At the r2SCAN+U level, monoclinic BaMn₂Si₂O₇ in C2/c shows a V/N of 13.8 Å³ per atom.

According to r2SCAN, Ni2MnSi in P4/mmm has a V/N of 11.4 Å³ per atom.

According to r2SCAN, monoclinic PdAu₄In in C2/m has a V/N of 17.6 Å³ per atom.

At the r2SCAN level, orthorhombic YAgSnSe₃ in Cmcm shows a V/N of 24.9 Å³ per atom.

At the r2SCAN+rVV10 level, monoclinic CeYC₂Br₂ in Cm shows a V/N of 22.6 Å³ per atom.

According to r2SCAN, rock-salt TbSe in Fm-3m has a V/N of 23.9 Å³ per atom. Experiment gives TbSe (Fm-3m) a volume of 23.65 Å³/atom (diffraction).

At the r2SCAN level, monoclinic CaBeSiO₄ in Cm shows a V/N of 11.7 Å³ per atom.

At the r2SCAN level, Sr2AgPuO6 in C2/m shows a V/N of 15.0 Å³ per atom.

At the r2SCAN level, monoclinic Bi₂SiO₅ in C2/c shows a V/N of 14.7 Å³ per atom.

According to r2SCAN, monoclinic Ca₄Ta₂O₉ in P2₁/c has a V/N of 12.7 Å³ per atom.

At the r2SCAN level, monoclinic Ag₅TeO₄ in C2/m shows a V/N of 14.7 Å³ per atom.

According to r2SCAN+U+rVV10, Rb2MnSnCl6 in Fm-3m has a V/N of 29.2 Å³ per atom.

At the r2SCAN level, rhombohedral Li₂BiWO₆ in R3 shows a V/N of 11.3 Å³ per atom.

According to r2SCAN+rVV10, Sb2Te3 in Fdd2 has a V/N of 33.4 Å³ per atom. When Sb2Te3 (R-3m) is measured, the volume is 31.24 Å³/atom (diffraction).

According to r2SCAN, cubic Li₂NiPdH₆ in Fm3̄m has a V/N of 7.5 Å³ per atom.

At the r2SCAN level, monoclinic MnPd₆Au₂ in C2/m shows a V/N of 15.5 Å³ per atom.